Relaxed structures from a DFT study of interstitial Cr in CaF2 (Fm-3m)

They can include metastable forms and reference structures, such as a clean host or a free molecule. Learned potentials proposed many of the starting structures, and made any amorphous part.

A periodic cell (Ca20CrF40, charge +4, atomic moments summing to 1.8 μB), relaxed in r2SCAN:
61
Lattice="-2.7192 5.4383 8.1575 8.1575 5.4383 2.7192 -8.1575 5.4383 -2.7192" pbc="T T T"
F -6.737 6.772 -1.309
Ca -5.361 5.394 -0.069
Ca -2.703 2.714 -0.004
Ca -2.703 8.155 -0.004
Ca -0.045 5.393 0.062
F -4.061 4.078 1.306
F -4.139 6.78 1.324
F 1.33 6.771 1.304
F -4.136 9.527 1.325
F 1.332 9.535 1.304
F -1.376 4.089 1.433
F 1.42 4.096 1.409
F -1.394 6.791 1.355
F -1.392 9.517 1.356
F -6.997 7.008 1.58
F -6.994 9.302 1.577
Ca 0.033 2.715 2.437
Ca -2.769 5.476 2.654
Ca 2.796 5.474 2.653
Cr -8.141 8.153 2.718
Ca -5.142 8.155 2.733
Ca -0.049 8.154 2.665
Ca -2.767 10.832 2.655
Ca 8.113 5.474 2.78
F -9.287 9.3 3.858
F -7.002 9.3 3.862
F 1.383 6.78 4.005
F 4.096 6.791 4.026
F 1.384 9.528 4.006
F -4.008 12.211 4.031
F -4.116 6.772 4.119
F -1.414 6.778 4.069
F 6.783 6.78 4.15
F -4.115 9.536 4.121
F -1.414 9.526 4.068
F -1.121 3.86 4.293
F -1.124 12.443 4.291
Ca 0.017 5.76 5.435
Ca 2.787 8.153 5.369
Ca 0.016 10.546 5.435
Ca -2.984 13.591 5.42
Ca -2.753 8.153 5.501
Ca -5.357 10.913 5.495
F -1.128 12.445 6.574
F 1.156 12.444 6.583
F -6.748 9.527 6.72
F -4.062 6.791 6.844
F 1.447 6.78 6.801
F -4.063 9.516 6.845
F 1.447 9.526 6.8
F 4.15 9.536 6.75
F -6.731 12.229 6.794
F -3.987 12.217 6.827
F -1.35 6.78 6.865
F -1.35 9.527 6.866
Ca 0.083 8.154 8.204
Ca 2.799 10.833 8.214
Ca 0 13.591 8.437
F 1.408 12.217 9.441
F 1.425 9.517 9.514
F 4.169 9.528 9.545

A periodic cell (Ca20CrF40, charge +2, atomic moments summing to 3.5 μB), relaxed in r2SCAN:
61
Lattice="-2.7192 5.4383 8.1575 8.1575 5.4383 2.7192 -8.1575 5.4383 -2.7192" pbc="T T T"
F -6.742 6.775 -1.405
F -4.042 4.112 -1.32
Ca -2.704 2.718 0
Ca -5.403 5.445 0.005
Ca -0.019 5.41 0.04
Ca -2.703 8.158 -0.001
F -6.814 6.749 1.343
F 1.367 6.791 1.291
F -4.097 9.542 1.328
F -4.055 4.083 1.36
F -1.345 4.057 1.424
F 1.383 4.086 1.429
F -4.042 6.793 1.362
F -1.358 6.768 1.363
F -1.361 9.495 1.351
F 1.336 9.541 1.405
F -6.909 9.291 1.578
Ca 0.026 2.619 2.523
Ca -2.715 5.431 2.704
Ca 2.77 5.465 2.679
Ca -0.017 8.112 2.689
Cr -8.138 8.154 2.722
Ca -5.183 8.17 2.733
Ca -2.706 10.863 2.69
F 1.377 6.714 4.047
F 4.094 6.799 4.045
F 6.793 6.764 4.039
F 1.387 9.425 4.043
F -4.083 12.213 4.049
F -1.313 12.179 4.046
F -1.371 6.72 4.091
F -4.076 6.779 4.106
F -1.371 9.425 4.055
F -4.04 9.539 4.111
F -9.467 9.563 4.096
F -6.811 9.571 4.114
F -1.22 3.85 4.281
Ca 0.015 10.656 5.344
Ca 2.762 8.154 5.403
Ca -2.939 13.582 5.426
Ca 0.019 5.655 5.532
Ca -2.727 8.16 5.476
Ca -5.417 10.889 5.468
F -1.213 12.458 6.583
F 1.258 12.46 6.599
F -4.071 6.792 6.798
F -1.353 6.887 6.833
F 1.404 6.886 6.822
F -4.062 9.514 6.831
F 4.109 9.535 6.773
F -1.345 9.599 6.831
F 1.404 9.593 6.785
F -4.027 12.21 6.83
F -6.763 12.256 6.806
Ca 0.049 8.202 8.188
Ca 2.746 10.883 8.171
Ca 0.005 13.695 8.356
F 1.389 9.547 9.513
F 4.074 9.521 9.513
F 1.375 12.256 9.452
Ca 5.435 10.87 10.871

A periodic cell (Ca20CrF40, atomic moments summing to 3.5 μB), relaxed in r2SCAN with forces of up to 0.11 eV/Å left:
61
Lattice="-2.7192 5.4383 8.1575 8.1575 5.4383 2.7192 -8.1575 5.4383 -2.7192" pbc="T T T"
F -4.062 4.084 -1.353
F -6.784 6.788 -1.394
F -4.085 6.798 -1.362
Ca -0.008 0.006 0.002
Ca -2.719 2.719 -0.002
Ca -5.43 5.431 -0.008
Ca -0.01 5.432 0
Ca -2.719 8.157 -0.003
F -1.377 4.085 1.343
F 1.374 4.087 1.324
F -6.766 6.755 1.325
F -4.049 6.784 1.34
F -4.047 9.529 1.342
F -4.078 4.075 1.355
F 4.073 4.075 1.358
F -1.353 6.8 1.355
F 1.346 6.787 1.389
F 4.096 6.79 1.371
F -1.353 9.516 1.357
F 1.346 9.526 1.387
Ca 0.018 2.721 2.622
Ca -2.715 5.434 2.713
Ca 2.729 5.443 2.713
Cr -8.158 8.156 2.719
Ca -5.343 8.155 2.701
Ca -0.006 8.158 2.702
Ca -2.713 10.882 2.715
F 1.393 4.12 4.044
F -1.357 4.087 4.076
F -4.063 6.786 4.09
F -1.366 6.816 4.065
F 1.364 6.825 4.081
F 4.08 6.8 4.076
F 6.781 6.792 4.066
F -6.81 9.515 4.065
F -4.066 9.528 4.09
F -1.366 9.504 4.067
F 1.365 9.489 4.082
F -9.549 9.558 4.108
F -4.092 12.224 4.062
F -1.348 12.237 4.087
Ca -0.002 5.57 5.433
Ca -2.74 8.158 5.441
Ca 2.74 8.156 5.429
Ca 0.003 10.743 5.438
Ca -5.444 10.871 5.437
Ca -2.815 13.597 5.451
F -4.079 6.801 6.797
F -1.365 6.825 6.788
F 1.366 6.81 6.803
F -4.079 9.513 6.795
F -1.364 9.489 6.789
F 1.367 9.496 6.805
F 4.063 9.527 6.781
F -4.11 12.223 6.81
F -1.393 12.194 6.827
F 1.356 12.225 6.794
Ca 0.007 8.155 8.168
Ca 2.716 10.879 8.158
Ca -0.018 13.592 8.25
F 4.049 9.529 9.532

A periodic cell (Ca20CrF40, charge -2, atomic moments summing to 3.7 μB), relaxed in r2SCAN:
61
Lattice="-2.7192 5.4383 8.1575 8.1575 5.4383 2.7192 -8.1575 5.4383 -2.7192" pbc="T T T"
F -6.816 6.707 -1.276
F -4.029 4.163 -1.154
F -4.084 6.756 -1.191
Ca -0.024 5.429 0.007
Ca 0.041 10.825 0.019
Ca -2.706 8.124 0.138
Ca -2.747 2.706 0.162
Ca -5.483 5.612 0.335
F -5.99 8.261 0.666
F -1.373 4.123 1.254
F 1.368 4.12 1.272
F 1.312 6.74 1.399
F -1.301 6.783 1.419
F -1.242 9.52 1.447
F 4.067 4.047 1.522
F -4.11 4.074 1.507
F -3.855 6.714 1.546
F -3.783 9.567 1.489
F 1.367 9.59 1.581
F 4.053 6.698 1.655
F -6.441 6.374 2.442
Ca -0.019 2.751 2.564
F -5.994 10.295 2.65
Ca -0.017 8.116 2.774
Ca -5.098 8.206 2.778
Ca -2.575 10.989 2.835
Ca -2.558 5.245 3.004
Ca 2.551 5.195 3.056
Cr -7.961 7.833 3.237
F 0.034 4.785 3.446
F -0.562 11.834 3.837
F 6.826 6.759 4.011
F -1.355 6.938 4.141
F 1.387 6.938 4.122
F -1.457 9.414 4.138
F -4.108 6.724 4.211
F 4.107 6.777 4.237
F 1.37 9.427 4.161
F -4.04 12.151 4.235
F -4.008 9.506 4.269
F -2.202 4.934 5.344
Ca -0.006 5.576 5.526
Ca 2.763 8.074 5.543
Ca -0.062 10.447 5.525
Ca -5.431 10.85 5.512
Ca -2.889 13.689 5.513
Ca -2.767 8.029 5.555
F 6.009 8.391 6.109
F -1.582 11.947 6.382
F -4.112 9.476 6.844
F -4.128 6.774 6.898
F -1.433 9.343 6.903
F 3.8 9.486 6.946
F -4.152 12.234 6.886
F -1.323 6.804 6.977
F 1.365 6.815 6.992
F 1.277 9.457 6.992
Ca 2.648 10.881 8.31
Ca 0.013 8.106 8.378
Ca 0.034 13.617 8.744
F 4.021 9.494 9.693

A periodic cell (Ca20CrF40, charge -4, atomic moments summing to 3.7 μB), relaxed in r2SCAN with forces of up to 0.11 eV/Å left:
61
Lattice="-2.7192 5.4383 8.1575 8.1575 5.4383 2.7192 -8.1575 5.4383 -2.7192" pbc="T T T"
F -6.878 6.813 -1.489
F -4.171 4.281 -1.317
F -4.24 6.928 -1.287
Ca -2.765 2.832 -0.127
Ca -2.76 8.223 -0.03
Ca -5.519 5.632 0.085
F 1.372 4.184 1.08
F -1.399 4.273 1.07
F -4.076 4.149 1.331
F 3.997 4.171 1.334
F -3.975 6.831 1.34
F -1.374 6.883 1.308
F -3.947 9.598 1.314
F -1.354 9.624 1.348
F 1.347 9.668 1.381
F 1.383 6.844 1.489
F 4.004 6.85 1.55
Ca -0.034 2.922 2.305
Cr -8.56 8.142 2.307
Ca -0.01 8.191 2.623
Ca -2.628 5.408 2.724
Ca -5.28 8.192 2.719
F -5.947 10.377 2.73
Ca -2.576 11.056 2.764
Ca 2.595 5.426 2.858
F -6.012 6.027 2.92
F 0.314 5.012 3.161
F -0.441 11.824 3.482
F 6.751 6.895 3.833
F -3.897 6.815 4.039
F -1.352 6.874 4.027
F -1.32 9.436 4.026
F -3.847 9.597 4.012
F 1.378 9.578 3.966
F -4.187 12.268 4.031
F 4.119 6.876 4.111
F 1.385 7.095 4.114
F -5.993 8.241 4.913
Ca -5.495 10.688 5.199
Ca 0.052 5.621 5.326
Ca -2.742 8.167 5.393
Ca 2.767 8.247 5.396
Ca 0.022 10.674 5.438
Ca -3.202 13.671 5.513
F -2.021 11.715 5.653
F -1.426 6.768 6.738
F -4.139 6.854 6.697
F -1.394 9.38 6.726
F -4.078 9.563 6.679
F -4.452 12.153 6.728
F 1.326 9.315 6.775
F 3.907 9.657 6.813
F 1.275 6.775 6.924
F 0.051 11.527 7.532
F -2.373 13.503 7.665
Ca -2.6 11.138 7.928
Ca 2.437 11.156 7.968
Ca -0.026 8.177 8.152
Ca -0.08 13.652 8.276
F 3.834 9.721 9.493
Ca 5.401 10.841 10.772

A periodic cell (Ca20CrF40, charge -3, atomic moments summing to 3.4 μB), relaxed in r2SCAN with forces of up to 0.13 eV/Å left:
61
Lattice="-2.7192 5.4383 8.1575 8.1575 5.4383 2.7192 -8.1575 5.4383 -2.7192" pbc="T T T"
F -6.794 6.74 -1.37
F -4.095 6.796 -1.155
F -4.055 4.203 -1.051
Ca 0.021 10.809 0.017
Ca -2.731 2.747 0.177
Ca -2.715 8.149 0.175
Ca -5.565 5.694 0.375
F -5.981 8.196 0.684
F 1.372 4.125 1.286
F -1.333 4.158 1.27
F -1.267 6.802 1.414
F 4.038 4.077 1.53
F -1.256 9.531 1.455
F -3.775 9.6 1.536
F -4.07 4.091 1.554
F -3.855 6.737 1.588
F 1.366 6.724 1.603
F 1.36 9.628 1.601
F 4.094 6.737 1.671
Ca 0.008 2.731 2.549
F -6.396 6.364 2.609
F -6.006 10.295 2.588
Ca -0.016 8.14 2.795
Ca -5.139 8.249 2.83
Ca -2.544 5.236 3.005
Ca -2.52 11.075 2.95
Ca 2.562 5.223 3.067
F 0.025 4.741 3.48
F -0.14 11.576 3.517
F 6.815 6.771 3.987
F -1.38 6.919 4.131
F -1.433 9.378 4.137
F -4.107 6.762 4.233
F 1.32 6.945 4.219
F 1.446 9.409 4.165
F -4.18 12.191 4.234
F 4.108 6.794 4.251
F -3.979 9.561 4.274
F -2.174 4.879 5.322
Ca -0.018 10.432 5.497
Ca -2.981 13.685 5.529
Ca -0.005 5.533 5.556
Ca -2.764 8.065 5.557
Ca 2.756 8.081 5.553
Ca -5.47 10.821 5.553
F -1.838 11.738 5.587
F 6.047 8.215 6.131
Cr 0.012 13.175 6.084
F -4.124 6.792 6.882
F -1.345 6.802 6.938
F -1.408 9.364 6.905
F -4.087 9.502 6.873
F 3.821 9.543 6.915
F -4.17 12.239 6.919
F 1.326 6.774 7.023
F 1.316 9.389 6.965
Ca -2.641 10.961 8.136
Ca 2.593 10.927 8.271
Ca 0.018 8.121 8.36
Ca 0.024 13.63 8.782
F 3.933 9.546 9.671

A periodic cell (Ca20CrF40, charge -3, atomic moments summing to 3.9 μB), relaxed in r2SCAN with forces of up to 0.11 eV/Å left:
61
Lattice="-2.7192 5.4383 8.1575 8.1575 5.4383 2.7192 -8.1575 5.4383 -2.7192" pbc="T T T"
F -6.803 6.755 -1.363
F -4.088 6.798 -1.159
F -4.036 4.221 -1.06
Ca 0.001 10.823 0.032
Ca -2.726 2.748 0.19
Ca -2.717 8.155 0.171
Ca -5.569 5.711 0.377
F -5.961 8.211 0.67
F 1.373 4.113 1.277
F -1.338 4.159 1.271
F -1.271 6.805 1.406
F -4.079 4.095 1.544
F 4.041 4.07 1.515
F -1.26 9.53 1.453
F -3.777 9.6 1.539
F -3.85 6.743 1.584
F 1.358 6.715 1.597
F 1.358 9.652 1.589
F 4.092 6.709 1.715
Ca 0.004 2.745 2.599
F -6.372 6.341 2.561
F -6.01 10.293 2.601
Ca -0.023 8.137 2.791
Ca -5.155 8.243 2.834
Ca -2.559 5.248 2.993
Ca -2.523 11.079 2.952
Ca 2.564 5.213 3.07
F 0.026 4.812 3.408
F -0.154 11.555 3.494
F 6.816 6.782 3.993
F -1.381 6.927 4.127
F -1.445 9.377 4.131
F 1.45 9.397 4.141
F -4.102 6.756 4.226
F 1.327 6.947 4.218
F -4.18 12.196 4.248
F 4.11 6.796 4.268
F -3.984 9.559 4.281
F -2.197 4.905 5.306
Ca -0.014 5.516 5.509
Ca -0.01 10.422 5.469
Ca -2.955 13.699 5.524
Ca -2.763 8.059 5.557
Ca 2.755 8.078 5.557
Ca -5.438 10.829 5.568
F -1.819 11.747 5.599
F 6.014 8.221 6.103
Cr 0.02 13.155 6.171
F -4.131 6.798 6.884
F -1.341 6.773 6.941
F -1.399 9.362 6.894
F -4.073 9.502 6.883
F 3.813 9.541 6.917
F -4.149 12.243 6.923
F 1.306 6.718 7.034
F 1.31 9.372 6.95
Ca -2.647 10.942 8.151
Ca 2.599 10.928 8.274
Ca 0.014 8.112 8.354
Ca 0.036 13.628 8.871
F 3.939 9.549 9.67

A periodic cell (Ca20CrF40, charge -1, atomic moments summing to 4 μB), relaxed in r2SCAN with forces of up to 0.21 eV/Å left:
61
Lattice="-2.7192 5.4383 8.1575 8.1575 5.4383 2.7192 -8.1575 5.4383 -2.7192" pbc="T T T"
F -6.783 6.787 -1.373
Ca -0.027 0.041 0.028
Ca -2.714 2.719 0.001
Ca -5.408 5.398 -0.036
Ca -0.027 5.397 0.027
Ca -2.719 8.157 -0.007
F 1.375 4.09 1.346
F -6.665 6.66 1.292
F -4.046 6.805 1.329
F -4.044 9.51 1.327
F -4.081 4.075 1.361
F -1.398 4.085 1.355
F -1.358 6.803 1.351
F 1.339 6.778 1.368
F -1.357 9.511 1.352
F 1.338 9.537 1.37
Ca 0 2.721 2.704
Ca -2.745 5.471 2.693
Ca 2.75 5.479 2.681
Ca -5.375 8.159 2.704
Ca 0.005 8.155 2.697
Ca -2.746 10.843 2.691
Cr -8.171 8.15 2.779
F -1.501 4.21 4.025
F 1.499 4.216 4.013
F -1.497 12.107 4.023
F -4.038 6.801 4.081
F -1.347 6.838 4.062
F 1.363 6.835 4.069
F 4.077 6.802 4.079
F 6.759 6.79 4.074
F -4.036 9.514 4.082
F -1.346 9.478 4.06
F 1.364 9.477 4.069
F -9.647 9.642 4.136
F -6.668 9.638 4.137
F -4.126 12.237 4.064
Ca 0 5.51 5.426
Ca -2.71 8.156 5.437
Ca 2.709 8.155 5.426
Ca 0.003 10.795 5.429
Ca -2.795 13.596 5.429
Ca -5.409 10.908 5.457
F -4.072 6.802 6.79
F -1.362 6.832 6.795
F 1.346 6.831 6.802
F -6.744 9.53 6.808
F -4.071 9.511 6.79
F -1.362 9.479 6.795
F 1.347 9.475 6.802
F 4.031 9.515 6.782
F -1.49 12.108 6.849
F 1.488 12.108 6.846
F -6.801 12.241 6.793
F -4.109 12.243 6.817
Ca -0.007 8.156 8.169
Ca 2.745 10.845 8.173
Ca 0.005 13.597 8.226
F 1.357 9.511 9.511
F 4.047 9.511 9.535
F 1.412 12.225 9.522

A periodic cell (Ca20CrF40, charge +1, atomic moments summing to 4.3 μB), relaxed in r2SCAN with forces of up to 0.17 eV/Å left:
61
Lattice="-2.7192 5.4383 8.1575 8.1575 5.4383 2.7192 -8.1575 5.4383 -2.7192" pbc="T T T"
F -6.77 6.785 -1.374
F -4.064 6.793 -1.352
F -4.065 4.084 -1.343
Ca -2.703 2.719 0
Ca -5.416 5.446 0.014
Ca -2.703 8.157 -0.001
F -1.343 4.083 1.345
F 1.386 4.089 1.345
F -4.055 4.08 1.36
F 4.093 4.081 1.369
F -6.787 6.811 1.374
F -4.044 6.793 1.362
F -1.342 6.795 1.351
F 1.364 6.787 1.375
F 4.094 6.792 1.375
F -4.043 9.522 1.363
F -1.342 9.52 1.351
F 1.364 9.528 1.374
Ca 0.026 2.717 2.572
Ca -2.691 5.431 2.713
Ca 2.743 5.431 2.731
Cr -8.14 8.157 2.719
Ca -5.275 8.156 2.726
Ca -0.006 8.158 2.702
Ca -2.689 10.885 2.715
F -1.325 4.067 4.086
F 1.373 4.068 4.089
F -4.051 6.786 4.092
F -1.355 6.812 4.073
F 1.38 6.813 4.068
F 4.102 6.794 4.08
F 6.815 6.791 4.063
F -9.494 9.502 4.065
F -6.8 9.502 4.066
F -4.05 9.526 4.092
F -1.356 9.502 4.073
F 1.38 9.501 4.068
F -4.075 12.224 4.069
F -1.325 12.25 4.091
Ca 0.018 5.588 5.439
Ca 2.754 8.157 5.417
Ca 0.016 10.726 5.437
Ca -5.437 10.867 5.444
Ca -2.848 13.595 5.433
Ca -2.718 8.156 5.461
F -4.07 6.795 6.798
F -1.346 6.811 6.809
F 1.388 6.813 6.804
F -4.069 9.519 6.797
F -1.347 9.501 6.808
F 1.388 9.501 6.804
F 4.084 9.527 6.787
F -4.081 12.229 6.796
F -1.338 12.245 6.788
F 1.359 12.247 6.791
Ca -2.709 5.431 8.143
Ca -2.71 10.882 8.146
Ca 0.037 8.157 8.176
Ca 2.723 10.882 8.166
Ca 0.007 13.596 8.305
F 4.078 9.521 9.516

A periodic cell (Ca20CrF40, charge +3, atomic moments summing to 2.7 μB), relaxed in r2SCAN:
61
Lattice="-2.7192 5.4383 8.1575 8.1575 5.4383 2.7192 -8.1575 5.4383 -2.7192" pbc="T T T"
F -6.784 6.786 -1.239
Ca -5.362 5.378 -0.07
Ca -2.702 2.716 -0.003
Ca -0.012 5.447 0.007
Ca -2.703 8.153 -0.005
F 1.376 9.522 1.233
F -4.07 4.046 1.306
F -1.379 4.126 1.285
F -4.132 6.754 1.312
F -1.369 6.814 1.334
F 1.346 6.77 1.319
F 1.405 4.098 1.396
F 4.119 4.053 1.378
F 4.131 6.742 1.429
F -4.168 9.468 1.375
F -1.396 9.534 1.357
F -6.968 6.962 1.711
Ca -0.058 2.809 2.46
Ca -0.019 8.204 2.647
Ca 2.764 5.422 2.707
Ca -2.738 5.462 2.651
Cr -8.138 8.152 2.72
Ca -2.77 10.836 2.677
Ca 8.111 5.492 2.781
Ca -5.147 8.037 2.823
F -9.31 9.343 3.724
F -6.932 9.095 3.918
F -1.419 4.224 4.01
F 1.367 6.784 3.986
F -1.381 6.997 4.035
F 1.403 9.528 4
F -4.025 12.222 4.038
F 4.087 6.756 4.062
F 6.767 6.792 4.15
F -4.097 9.525 4.115
F -1.36 9.681 4.101
F -3.966 6.747 4.165
F -1.188 12.649 4.24
F 1.02 3.918 4.263
Ca -0.099 5.741 5.33
Ca -2.974 13.71 5.329
Ca 2.755 8.102 5.37
Ca -2.721 8.204 5.5
Ca 0.129 10.565 5.538
Ca -5.355 10.909 5.473
F -0.985 12.386 6.613
F -6.733 9.515 6.722
F 3.998 9.561 6.706
F 1.392 6.626 6.768
F -4.057 6.823 6.843
F 1.413 9.31 6.833
F -4.054 9.552 6.808
F -6.729 12.21 6.792
F -3.956 12.278 6.774
F -1.37 6.779 6.87
F -1.335 9.522 6.884
F 1.452 12.083 6.862
Ca 0.051 8.102 8.223
Ca 2.769 10.844 8.22
Ca 0.09 13.499 8.416
F 4.164 9.553 9.557

A periodic cell (Ca20CrF40, charge +4, atomic moments summing to 1.8 μB), relaxed in r2SCAN with forces of up to 0.10 eV/Å left:
61
Lattice="-2.7192 5.4383 8.1575 8.1575 5.4383 2.7192 -8.1575 5.4383 -2.7192" pbc="T T T"
F -4.338 6.726 -1.426
F -6.574 6.966 -1.31
Ca -0.081 5.511 0.039
Ca -2.709 8.147 0.047
Ca -2.607 2.66 0.092
Ca -5.442 5.465 0.44
F -4.001 4.055 1.272
F -4.051 9.514 1.335
F -1.338 4.079 1.436
F 1.323 4.261 1.399
F -6.871 6.833 1.387
F -4.001 6.799 1.377
F -1.356 6.793 1.436
F 1.397 7.003 1.389
F -1.341 9.429 1.392
F 1.327 10.133 1.384
Ca 7.744 5.362 2.681
Ca 2.788 5.515 2.749
Ca -5.363 8.137 2.691
Ca -2.722 10.818 2.714
Ca -0.057 2.763 2.794
Ca -2.655 5.427 2.791
Ca -0.059 8.082 2.832
F 1.444 4.035 3.994
F -6.719 9.385 4.013
F -4.269 12.17 4.013
F -1.444 12.195 4.048
F -4.039 6.786 4.061
F 4.167 6.796 4.079
F 6.896 6.78 4.121
F -4.018 9.465 4.062
F -1.372 9.468 4.09
F 1.331 9.469 4.068
F 1.419 6.781 4.188
F -1.377 3.996 4.271
F -1.315 6.728 4.281
F -9.115 9.942 4.534
Ca 0.142 5.291 5.253
Ca 2.807 8.186 5.345
Ca -2.874 13.442 5.314
Ca -2.744 8.163 5.424
Ca -5.273 10.728 5.372
Ca -0.083 10.871 5.379
Cr -8.403 11.203 5.738
F -7.257 9.878 6.438
F -4.061 6.783 6.744
F 1.391 9.405 6.717
F 4.095 9.486 6.723
F 1.374 12.074 6.73
F -4.175 9.467 6.843
F -1.458 9.601 6.784
F -4.234 12.179 6.789
F -1.447 12.35 6.764
F 0.95 6.417 7.166
F -1.36 6.803 7.298
Ca 0.109 13.35 8.036
Ca 2.785 10.863 8.069
Ca -0.031 8.658 8.193
F 4.126 9.403 9.432
F 1.449 9.594 9.536
F 1.452 12.348 9.508

A periodic cell (Ca20CrF40, charge +3, atomic moments summing to 2.7 μB), relaxed in r2SCAN with forces of up to 0.10 eV/Å left:
61
Lattice="-2.7192 5.4383 8.1575 8.1575 5.4383 2.7192 -8.1575 5.4383 -2.7192" pbc="T T T"
F -6.398 6.097 -1.784
Ca -2.653 2.732 0.013
Ca -0.042 5.36 0.014
Ca -2.65 8.239 -0.001
Ca -5.283 5.639 0.199
F 1.664 9.035 0.982
F -3.985 4.156 1.245
F -6.806 6.901 1.245
F -1.322 6.843 1.291
F -1.216 9.613 1.294
F 1.394 3.785 1.433
F -1.351 4.117 1.397
F 4.187 6.759 1.447
F -4.01 6.923 1.418
F -4.015 9.512 1.381
F 1.331 6.475 1.456
Ca 0.034 8.159 2.613
Ca -2.696 5.526 2.677
Ca -5.421 8.161 2.747
Ca -2.694 10.899 2.679
Ca -0.091 2.824 2.828
Ca 2.786 5.343 2.817
F 1.416 9.597 3.837
F -1.383 6.923 3.939
F 4.17 6.806 4.05
F -1.372 9.512 3.979
F -1.397 12.246 4.03
F -4.171 12.328 4.022
F -1.403 4.156 4.11
F -4.068 6.843 4.07
F 1.419 6.9 4.111
F 6.948 6.89 4.058
F -4.17 9.613 4.069
F -9.441 9.843 4.063
F 1.353 4.157 4.24
F -7.057 9.04 4.368
F -7.136 11.528 4.415
Ca -0.105 5.641 5.157
Ca 2.862 8.26 5.249
Ca -0.014 10.779 5.264
Ca -2.733 13.61 5.35
Ca -2.737 8.24 5.362
Cr -8.129 10.2 5.395
Ca -5.164 11.026 5.536
F 1.378 9.223 6.64
F 1.438 11.912 6.628
F -1.414 12.193 6.633
F -4.133 6.877 6.685
F -1.389 6.944 6.693
F 4.119 9.558 6.683
F -6.824 9.843 6.729
F -4.086 9.523 6.809
F -1.321 9.598 6.806
F -3.969 12.317 6.836
F -6.712 12.383 6.82
Ca -2.939 5.581 7.983
Ca 0.026 8.207 8.115
Ca 2.812 10.8 8.068
Ca 0.025 12.74 8.121
F 4.135 9.526 9.43
F 1.369 9.6 9.432

A periodic cell (Ca20CrF40, charge +3, atomic moments summing to 2.7 μB), relaxed in r2SCAN with forces of up to 0.11 eV/Å left:
61
Lattice="-2.7192 5.4383 8.1575 8.1575 5.4383 2.7192 -8.1575 5.4383 -2.7192" pbc="T T T"
F -6.764 6.756 -1.433
F -4.097 6.754 -1.343
Ca -2.603 8.044 -0.321
Ca -5.445 5.378 -0.07
Ca -2.74 2.643 -0.044
F -1.279 3.854 1.292
F -4.115 4.046 1.311
F 1.411 4.036 1.301
F -1.244 6.62 1.299
F 1.464 6.737 1.288
F -6.627 6.79 1.344
F 1.344 9.514 1.299
F 4.119 4.032 1.425
F -1.446 9.067 1.437
F -3.67 6.889 1.463
F -3.819 9.288 1.679
Ca -2.582 5.085 2.588
Cr -2.639 8.076 2.64
Ca 0.309 8.059 2.628
Ca 0.106 2.641 2.662
Ca 2.731 5.418 2.65
Ca -5.647 8.255 2.778
Ca -2.789 11.142 2.804
F -1.481 6.891 3.732
F -3.855 7.177 3.848
F -1.682 9.292 3.812
F -1.237 4.036 4.046
F 1.443 4.094 4.021
F 6.803 6.606 4.034
F -9.475 9.538 4.045
F 4.028 6.745 4.06
F 1.367 6.761 4.082
F 1.283 9.519 4.063
F -6.847 9.563 4.086
F -4.128 9.643 4.126
F -1.246 12.174 4.08
F -4.08 12.402 4.097
Ca 0.031 5.437 5.425
Ca -2.616 13.612 5.436
Ca 2.691 8.181 5.453
Ca -5.47 10.888 5.45
Ca 0.123 10.932 5.482
Ca -2.785 8.249 5.654
F -4.081 6.764 6.719
F -1.35 6.824 6.671
F -1.284 9.542 6.675
F -3.961 12.171 6.695
F 1.367 6.801 6.787
F -6.802 9.477 6.784
F 1.395 9.521 6.825
F 4.134 9.649 6.794
F -1.266 12.247 6.769
F 1.485 12.233 6.826
F -4.123 9.534 6.856
Ca -2.648 5.451 8.069
Ca 0.02 8.138 8.117
Ca -2.626 10.826 8.094
Ca 0.037 13.589 8.134
Ca 2.714 10.823 8.192
F 4.146 9.513 9.511
F 1.381 12.186 9.498

A periodic cell (Ca20CrF40, charge +2, atomic moments summing to 3.5 μB), relaxed in r2SCAN:
61
Lattice="-2.7192 5.4383 8.1575 8.1575 5.4383 2.7192 -8.1575 5.4383 -2.7192" pbc="T T T"
F -6.769 6.775 -1.381
Ca -2.719 2.718 -0.004
Ca -5.416 5.432 -0.006
Ca -2.72 8.156 -0.004
F -4.067 4.068 1.335
F 1.391 4.098 1.323
F -4.041 6.763 1.341
F -4.082 9.512 1.347
F -1.356 4.085 1.36
F 4.078 4.081 1.362
F -6.787 6.824 1.394
F -1.359 6.795 1.351
F 1.326 6.776 1.392
F -1.375 9.521 1.35
F 1.329 9.538 1.376
Ca 0.051 2.732 2.497
Ca -2.704 5.429 2.701
Ca 2.723 5.424 2.717
Ca 8.135 5.444 2.719
Ca -5.232 8.107 2.684
Cr -8.155 8.16 2.721
Ca -0.039 8.167 2.697
Ca -2.746 10.856 2.677
F -7.015 9.324 3.881
F -9.526 9.489 4.039
F 1.304 3.991 4.092
F -4.086 6.777 4.1
F 1.361 6.799 4.061
F 4.081 6.78 4.06
F 6.786 6.788 4.133
F -1.405 6.85 4.064
F -4.15 9.528 4.084
F 1.375 9.482 4.058
F -1.409 9.572 4.068
F -4.006 12.224 4.066
F -1.268 4.061 4.164
F -1.137 12.433 4.277
Ca -0.036 5.669 5.421
Ca 2.763 8.139 5.405
Ca 0.037 10.646 5.449
Ca -2.763 8.175 5.465
Ca -5.41 10.894 5.472
Ca -2.923 13.642 5.465
F -6.788 9.525 6.739
F 1.268 12.255 6.707
F 1.409 6.742 6.802
F -4.091 6.806 6.816
F -1.375 6.831 6.813
F -4.081 9.533 6.81
F -1.359 9.514 6.809
F 1.405 9.463 6.807
F 4.085 9.535 6.771
F -6.783 12.23 6.799
F -4.075 12.239 6.803
F -1.305 12.323 6.782
Ca 0.037 8.147 8.175
Ca -2.723 10.888 8.153
Ca 2.704 10.884 8.168
Ca -0.052 13.581 8.377
F 4.042 9.548 9.528
F 1.354 12.227 9.51
